Computed values

1. Pb3SiGe4 (space group Amm2): AM05 density of states within about 0.2 eV of the Fermi level 0.173 states/eV per atom
2. MgSn5 (space group P-62m), +2.25% uniaxial strain along [0001]: PET-MAD-S 1.6 (machine-learned potential) volume 26.2 Å³/atom
3. terbium ruthenium boride (TbRu2B2) (space group I4/mmm), under uniaxial strain of -1.5% in the [110] direction, other dimensions fixed: PBEsol+SOC computed band gap 0.00 eV
4. hafnium tin bismuth antimonide (Hf2SnBiSb2) (space group Cm): HSE06 volume 24.3 Å³/atom
5. lutetium copper gallium sulfide (LuCu2GaS4) (space group I-4): PET-OMat-S (machine-learned potential) shear modulus (Hill average) 18.11 GPa, Young's modulus (Hill average) 50.10 GPa, elastic constant C11 85.29 GPa, elastic constant C12 62.03 GPa, elastic constant C13 64.10 GPa, elastic constant C33 95.62 GPa
6. ordered Hg0.25Mg0.75S0.75Se0.25 (space group R3m): r²SCAN lowest optical phonon at the zone centre (negative if imaginary) 27.30 cm⁻¹
7. 3R-niobium disulfide (space group R3m): PBEsol+DMFT largest lasting moment of a d shell in the paramagnet 0.252 μB, largest instantaneous moment of a d shell 1.690 μB, mass enhancement of the quasiparticles 1.176
8. rubidium cadmium indium bromide (RbCdInBr6) (space group P312): PBEsol elastic constant C33 12.16 GPa, elastic constant C44 5.40 GPa, Poisson's ratio (Hill average) 0.331, longitudinal speed of sound in a polycrystal 2.244 km/s, transverse speed of sound in a polycrystal 1.129 km/s, elastic Debye temperature 114.0 K
9. YScTa (space group I4mm): rVV10 (remark: doubtful: it includes the strain energy of another functional's geometry) formation energy 0.25 eV/atom
10. TiRh2Ni intermetallic (space group P4/mmm): SevenNet-l3i5 (machine-learned potential) elastic constant C44 81.07 GPa, Poisson's ratio (Hill average) 0.355, longitudinal speed of sound in a polycrystal 5.639 km/s, transverse speed of sound in a polycrystal 2.675 km/s, elastic Debye temperature 374.2 K
11. Nb2CuAg3 intermetallic (space group P-6m2): MACE-MPA-0 (machine-learned potential) shear modulus (Hill average) 40.33 GPa, Young's modulus (Hill average) 109.5 GPa, highest zone-centre vibration of the computed cell 203.4 cm⁻¹, energy of mixing from NbCu2 and NbAg2 in the P6/mmm structure 37.75 meV/atom, Poisson's ratio (Hill average) 0.357, longitudinal speed of sound in a polycrystal 4.357 km/s
12. AgIn2NiBiSb (space group C2), at p = 4 GPa: r²SCAN volume 20.9 Å³/atom
13. Ti4Zn intermetallic (space group I4/mmm): r²SCAN computed band gap 0.00 eV
14. cobalt zinc germanide (Co2Zn2Ge) (space group P-3m1), -1.6% strain applied along the [11-20] axis: HSE06 density of states within about 0.2 eV of the Fermi level 0.376 states/eV per atom, energy relative to the unstrained cell 1.979 meV/atom, uniaxial stress, positive in tension -2.806 GPa
15. ferric oxide (Fe2O3) (space group R-3c): HSE06 magnetic moment 0.40 μB/atom [experiment: saturation moment per atom 0.002 μB (α (hematite), in a saturating field, along perpendicular to [111], weak ferromagnetic moment of canted antiferromagnet)]
16. Ga2AlBSb4 (space group P3m1): r²SCAN lowest optical phonon at the zone centre (negative if imaginary) 40.09 cm⁻¹
17. lead tin zinc sulfide (PbSn2ZnS4) (space group Cm): PBEsol volume 24.0 Å³/atom
18. K2MgSnS4 (space group I-42m): TM volume 24.1 Å³/atom
19. beryllium magnesium zinc sulfide (BeMgZn2S4) (space group P-42m): r²SCAN static dielectric constant 7.9
20. barium copper oxide (BaCu2O2) (space group I4_1/amd): HSE06 computed band gap 2.61 eV
21. platinum nickel oxide (PtNi3O6) (space group R3), +1% biaxial strain parallel to (0001): r2SCAN+rVV10 volume 9.7 Å³/atom
22. La2Cu2Sn intermetallic (space group Cmmm): PBEsol longitudinal speed of sound in a polycrystal 3.629 km/s, transverse speed of sound in a polycrystal 1.810 km/s, elastic Debye temperature 212.0 K
23. tungsten titanium molybdenum sulfide (WTiMo2S8) (space group P-6m2): HSE06+D3(BJ) computed band gap 0.00 eV
24. Na2SrOsO6 (space group Fm-3m): HSE06 computed band gap 1.94 eV
25. Ga2AlBN4 (space group P-42m): HSE06 density 5.073 g/cm³, mean distance to the nearest neighbour 1.742 Å, lattice constant a 4.244 Å, lattice constant c 4.239 Å, mean distance from the N site to its first shell of neighbours 1.640 Å
26. yttrium scandium indium nitride (Y2Sc2InN5) (space group R3m): PBEsol (remark: doubtful) static dielectric constant 57.8
27. MgZn4SeTe4 (space group Imm2), -2.4% uniaxial strain along [001]: TPSS computed smallest direct gap 1.512 eV
28. WTa2Mo6 (space group P-31m): r²SCAN density 12.83 g/cm³, mean distance to the nearest neighbour 2.731 Å, lattice constant a 7.772 Å, lattice constant c 2.775 Å, mean distance from the W site to its 14 nearest neighbours 2.921 Å
29. Ag2CdSnS2Se2 (space group Fmm2): HSE06 volume 26.5 Å³/atom
30. cesium lanthanum thallium iodide (CsLaTl2I6) (space group R3), with the lattice vectors of RbLaTl2I6: HSE06 mean distance to the nearest neighbour 3.296 Å, mean distance from the Cs site to its 6 nearest neighbours 3.854 Å
31. roquesite (copper indium sulfide): LDA (remark: doubtful: the gap is so narrow that the bands may be crossed or inverted) computed band gap 0.02 eV [experiment: band gap 1.5 eV (optical absorption and thermoreflectance)]
32. ZrGe4SiN8 (space group R3m): PET-OMat-S (machine-learned potential) volume 10.7 Å³/atom